Calculated properties

Experiment gives ScB2 (P6/mmm) a resistivity of 15 μΩ cm (295 K).
Q: What does DFT (r2SCAN) give for AlB2-type scandium diboride?
A: The ρ(300 K) is 9 uOhm cm.

Q: What does PET-MAD-S 1.6 (machine-learned potential) give for ruthenium dioxide [P4_2/mnm] (+3% biaxial strain in the (001) plane, other dimensions held)?
A: The strain energy is 27.36 meV atom⁻¹ and the average in-plane stress (tensile positive) is 13.13 GPa.